Calculated properties

hybrid DFT (HSE06) gives Zn2OF2 (space group No. 160) a calculated band gap of 1.6 eV. r2SCAN+rVV10 gives KTiO2F (space group Cmcm) a ρ of 3.47 g cm⁻³ and a cohesive energy (E_coh) of 5.66 eV per atom. Experimentally, KTiO2F (cubic perovskite, Pm-3m) has a density of 3.68 g/cm³ (X-ray density). hybrid DFT (HSE06) gives tellurium dioxide (TeO2) (space group No. 113) a calculated Eg (direct) of 4.92 eV and a calculated Eg (with SOC) of 3.81 eV. When TeO2 (P41212) is measured, the optical gap is 3.69 eV (from a Tauc plot for an indirect gap, at room temperature, by diffuse reflectance, on a powder). When TeO2 (alpha-TeO2 (paratellurite), P41212) is measured, the smallest direct gap is 3.79 eV (powder, diffuse reflectance spectroscopy). DFT (r2SCAN) gives CoThC2 (space group No. 38) an electrical resistivity at 300 K of 75 uOhm cm. the Bethe-Salpeter equation for an X-ray absorption spectrum (on r2SCAN's bands) predicts that PHF2 (space group No. 11) has a P K-edge XANES first-peak cross section (BSE) of 0.825 Mb. hybrid DFT (HSE06) gives In2P2O7 (space group No. 14) a calculated band gap of 4.8 eV. r2SCAN+rVV10 predicts that Zr5Sn2C3 (space group R-3m) has a ρ of 7.15 g cm⁻³, an energy above the convex hull of competing phases of -2 meV/atom, a cohesive energy (E_coh) of 6.96 eV per atom and a DOS(EF) of 0.27 per eV per atom. DFT (r2SCAN) gives BeCaSi (space group No. 129) a ρ of 2.35 g cm⁻³, an energy above the convex hull of competing phases of 78 meV/atom, a cohesive energy (E_coh) of 3.86 eV per atom and a DOS(EF) of 0.09 per eV per atom. r2SCAN+rVV10 gives SrGeP2S6 (space group P21) a static dielectric constant ε0 of 14. DFT (r2SCAN) predicts that Ga2Na5K5O8 (space group No. 8) has a ρ of 3.00 g cm⁻³, an energy above the convex hull of competing phases of 79 meV/atom and a cohesive energy (E_coh) of 3.50 eV per atom. rev-vdW-DF2 gives PdSe2Br6 (space group No. 12) a formation energy from the elements of -0.1 eV per atom. r2SCAN+rVV10 predicts that Sm3AgSiSe4S3 (space group P63) has a ρ of 6.07 g cm⁻³ and an energy above the convex hull of competing phases of 29 meV/atom. DFT (r2SCAN) gives BeMgS2 (space group No. 122) (remark: without LO-TO splitting) a highest optical phonon frequency at Γ of 538 cm⁻¹. r2SCAN+rVV10, from the Fermi surface gives Bi2Ni9S8 (space group P4/mmm) a direction-averaged plasma frequency of 2.13 eV. DFT (r2SCAN) predicts that VO2(ClO2) (space group C2) has a formation energy from the elements of -1.3 eV per atom. DFT (PBEsol) predicts that HgHf (space group No. 123) has a cell volume per atom of 20 Å³/atom. an independent-particle absorption spectrum (r2SCAN+D4, shifted to HSE06's gap) predicts that germanium monosulfide (GeS) (space group No. 44) (remark: by direct transitions alone, 1.18 eV above the indirect gap) has an absorption onset (α = 1 μm⁻¹) of 2.45 eV. linear response in r2SCAN gives ThBi3 (space group Pm-3m) an electron-phonon mass enhancement parameter λ of 1.09. DFT (r2SCAN) predicts that AcAlO3 (space group Pm-3m) has a calculated Kane energy at the minimum direct band gap of 0.00 eV. r2SCAN+rVV10, for the best-conducting or the mean polarisation predicts that In2SbTe (space group No. 123) has a ħω_p of the lowest plasmon (most conductive polarisation or polarisation average) of 13.88 eV. hybrid DFT (HSE06) predicts that Cu2ScInO4 (space group R-3m) has a formation energy from the elements of -1.9 eV per atom. DFT (r2SCAN) predicts that FeTb2N3 (space group No. 71) has a cell volume per atom of 13 Å³/atom. hybrid DFT (HSE06) predicts that Sr3AsCl3 (space group No. 221) has a calculated Eg (direct) of 2.48 eV, a ρ of 3.25 g cm⁻³ and an energy above the convex hull of competing phases of -8 meV/atom. self-consistent phonons (a learned potential corrected by PBEsol, on DFT's structure as the potential relaxed it when warm) predicts that Ru3ZrC (space group No. 221) (temperature: 300) has a lowest static phonon frequency in the superlattice at 300 K (SCPH, PBEsol-corrected potential) of 76 cm⁻¹, a static SCPH frequency of the lowest cell-doubling mode at 300 K with a PBEsol-corrected potential of 127 cm⁻¹, a lowest static ω_opt(Γ) (SCPH, 300 K, PBEsol-corrected potential) of 164 cm⁻¹, a 300 K anharmonicity metric σ including thermal and zero-point fluctuations (SCPH, machine-learned force field corrected to PBEsol) of 0.17, an average atomic volume at 300 K calculated within SCPH on a PBEsol-corrected potential of 13.37 Å³/atom and a SCPH phonon free energy at 300 K using a machine-learned potential corrected to PBEsol of 12.9 meV/atom. DFT (r2SCAN) gives ReWLu (space group No. 74) a formation energy from the elements of -0.2 eV per atom. r2SCAN+rVV10 predicts that lithium molybdate (Li2MoO4) (space group No. 31) has a static dielectric constant ε0 of 5. In experiments on Li2MoO4 (rhombohedral R-3), the static permittivity is 5.61 (ceramic, microwave frequency, cold sintered, 95.7% dense). DFT (r2SCAN) predicts that Mo2VP3 (space group No. 189) has an electrical resistivity at 300 K of 21 uOhm cm. r2SCAN+rVV10 gives antimony triiodide (SbI3) (space group No. 12) a static dielectric constant ε0 of 36. Measurements on SbI3 (R-3) find a static permittivity of 9.1 (at 3.75e8 Hz). rev-vdW-DF2 gives LuAsOI (space group No. 164) a ρ of 6.97 g cm⁻³ and an energy above the convex hull of competing phases of 65 meV/atom. r2SCAN+D4 predicts that MoO3 (space group R3m) has a formation energy from the elements of -2.1 eV per atom. When MoO3 (molybdite, Pnma) is measured, the formation enthalpy is -745.2 kJ/mol (298 K). hybrid DFT (HSE06) gives In4Mg3Li4Cl14 (space group No. 65) a calculated band gap of 4.0 eV. DFT (r2SCAN) predicts that Y2P (space group No. 166) has a cell volume per atom of 28 Å³/atom.